{"formula": "PrRu2Zn2B", "sg": "P4/mmm", "xc": "DFT-PBE", "volume [A^3/atom]": 16.4}
{"formula": "AlGeSbO6", "sg": "P312", "xc": "DFT (r2SCAN)", "volume [A^3/atom]": 9.7}
{"formula": "K2NaCrF6", "sg": "P4/mmm", "xc": "r2SCAN+U", "volume [A^3/atom]": 14.2, "observed": "K2NaCrF6 (Fm-3m): volume 14.17 Å³/atom (293 K, diffraction)"}
{"formula": "Zn2CrO4", "sg": "Fd-3m", "xc": "r2SCAN+U", "volume [A^3/atom]": 10.4}
{"formula": "Zr2Ni3Si", "sg": "P6_3/mmc", "xc": "DFT (r2SCAN)", "volume [A^3/atom]": 14.0}
{"formula": "MgIr3B2", "sg": "P6/mmm", "xc": "DFT (r2SCAN)", "volume [A^3/atom]": 13.1}
{"formula": "PbFe2O4·H2O", "sg": "Cm", "xc": "r2SCAN+rVV10", "volume [A^3/atom]": 12.2}
{"formula": "RuTa2S4", "sg": "Pnnm", "xc": "DFT (r2SCAN)", "volume [A^3/atom]": 16.4}
{"formula": "LiMn2Al", "sg": "Fm-3m", "xc": "DFT (r2SCAN)", "volume [A^3/atom]": 14.6}
{"formula": "Y2Co9Ni6Cu2", "sg": "C2/m", "xc": "DFT (r2SCAN)", "volume [A^3/atom]": 12.6}
{"formula": "Sr2AsF", "sg": "P2_1/c", "xc": "DFT (r2SCAN)", "volume [A^3/atom]": 25.8}
{"formula": "FeF3 (iron(III) fluoride)", "sg": "P2_1", "xc": "r2SCAN+U", "volume [A^3/atom]": 12.3, "observed": "FeF3 (R-3c): volume 12.98 Å³/atom (diffraction)"}
{"formula": "Fe3TiS4", "sg": "P-43m", "xc": "DFT (r2SCAN)", "volume [A^3/atom]": 20.6}
{"formula": "K2SO4 (potassium sulfate)", "sg": "Pnma", "xc": "DFT (r2SCAN)", "volume [A^3/atom]": 15.3, "observed": "volume 15.50 Å³/atom (diffraction)"}
{"formula": "Cs2Te (cesium telluride)", "sg": "Fm-3m", "xc": "r2SCAN+rVV10", "volume [A^3/atom]": 58.0}
{"formula": "Cs2NaAcI6", "sg": "C2/m", "xc": "r2SCAN+rVV10", "volume [A^3/atom]": 47.7}